DD-RSH-CAM gives trigonal RbLiCrO₄ (P31c) a calculated largest gap near EF of 7.054 eV and a calculated electronic gap between occupied and empty levels of 7.054 eV. PBEsol gives a Pt_Nb center in trigonal Ba₃SrNb₂O₉ (P-3m1) (1/4 substitution) a calculated largest gap near EF of 2.440 eV and a calculated electronic gap between occupied and empty levels of 0.000 eV. HSE06 predicts that monoclinic HgZn₂Te₃ (Pm) has a calculated largest gap near EF of 1.226 eV and a calculated electronic gap between occupied and empty levels of 1.226 eV. When undoped HgTe (F-43m) is measured, the band gap is 0 eV (a semimetal, at an unstated temperature). LDA+U predicts that Co substituting for Hg in HgTe (P3221) (1 in 12) has a calculated largest gap near EF of 0.536 eV and a calculated electronic gap between occupied and empty levels of 0.536 eV. HSE06+SOC predicts that a neutral Ar interstitial in KNaTeBr6 (P312) (27-atom cell) has a calculated largest gap near EF of 2.810 eV and a calculated electronic gap between occupied and empty levels of 2.810 eV. rVV10 gives monoclinic SrPb₂O₂Cl₂ (C2/m) a calculated largest gap near EF of 2.219 eV and a calculated electronic gap between occupied and empty levels of 2.219 eV. r2SCAN predicts that a N_O center (6-fold site) in tetragonal KNaGdTaO₅ (P4/nmm) (1/20 substitution) has a calculated largest gap near EF of 3.748 eV and a calculated electronic gap between occupied and empty levels of 0.000 eV. Experimentally, undoped V2O5 (Pmmn) has a band gap of 2.1 eV. r2SCAN0 gives N substituting for O (site 3 of 3) in V2O5 (P21/c) (10% N) (remark: doubtful) a calculated largest gap near EF of 3.033 eV. mTASK gives FeSeS (P21/c) a calculated largest gap near EF of 1.415 eV and a calculated electronic gap between occupied and empty levels of 1.415 eV. TM predicts that monoclinic SrBiO₃ (C2/c) has a calculated largest gap near EF of 0.783 eV and a calculated electronic gap between occupied and empty levels of 0.783 eV. r2SCAN gives a Te_P center in monoclinic K₃InP₂ (C2/c) (1/8 substitution) (remark: doubtful: the moment doesn't fit the electron count, so bands are partly filled on this k-mesh) a calculated largest gap near EF of 1.087 eV and a calculated electronic gap between occupied and empty levels of 0.000 eV. vdW-DF-cx gives a neutral V_Se center (next to 1 Cd and 3 Hg) in rhombohedral Cd₆HgS₅Se₂ (R3m) (42-atom supercell) a calculated largest gap near EF of 0.644 eV and a calculated electronic gap between occupied and empty levels of 0.644 eV. vdW-DF2 gives monoclinic calcium monoaluminate (CaAl₂O₄) (P2₁/m) a calculated largest gap near EF of 5.148 eV and a calculated electronic gap between occupied and empty levels of 5.148 eV. Experimentally, undoped YInO3 (P63cm) has a band gap of 3.8 eV (powder, diffuse reflectance edge). HSE06 predicts that a Ru_In center in hexagonal yttrium indate (P6₃cm) (1/6 substitution) has a calculated largest gap near EF of 1.657 eV, a calculated electronic gap between occupied and empty levels of 1.657 eV and a net spin magnetisation per cell of 3 μB. PBEsol gives a neutral V_Zn center in rhombohedral BaZnCr₂O₈ (R-3) (48-atom supercell) a calculated largest gap near EF of 2.598 eV and a calculated electronic gap between occupied and empty levels of 0.000 eV. When undoped GeBi2Te4 (R-3m) is measured, the band gap is 0.23 eV. r2SCAN gives a Mg_Ge center in rhombohedral GeBi₂Te₄ (R-3m) (1/4 substitution) a calculated largest gap near EF of 0.965 eV and a calculated electronic gap between occupied and empty levels of 0.965 eV. SCAN predicts that trigonal BiSb₅Se₂Te₇ (P3m1) has a calculated largest gap near EF of 0.225 eV and a calculated electronic gap between occupied and empty levels of 0.225 eV. HSE06 gives 3R-copper indium oxide a calculated largest gap near EF of 1.704 eV and a calculated electronic gap between occupied and empty levels of 1.704 eV. r2SCAN gives monoclinic Al₂SnWO₈ (Cm) a calculated largest gap near EF of 2.371 eV and a calculated electronic gap between occupied and empty levels of 2.371 eV. HSE06 gives tetragonal CdIn₅Al₂Sb₈ (I-4) (large pair separation) a calculated largest gap near EF of 0.715 eV and a calculated electronic gap between occupied and empty levels of 0.000 eV. In experiments on undoped In2Ge2O7 (C2/m), the band gap is 4.43 eV. r2SCAN+rVV10 predicts that P substituting for Ge in thortveitite-type In2Ge2O7 (C2/m) (1 in 8) has a calculated largest gap near EF of 2.731 eV and a calculated electronic gap between occupied and empty levels of 0.000 eV. HSE06 predicts that a Cd_Ag center (3-fold site) in cubic Ag₄TeO₄S (P2₁3) (1/16 substitution) has a calculated largest gap near EF of 1.278 eV and a calculated electronic gap between occupied and empty levels of 0.000 eV. GW (G0W0@HSE06) gives Hg2Zn3Se5 (Cm) a calculated largest gap near EF of 1.120 eV and a calculated electronic gap between occupied and empty levels of 1.120 eV. HSE06 predicts that H6Cu3NiO6Cl2 (R-3m) has a calculated largest gap near EF of 3.411 eV, a calculated electronic gap between occupied and empty levels of 3.411 eV and a maximum local spin moment of 1.750 μB.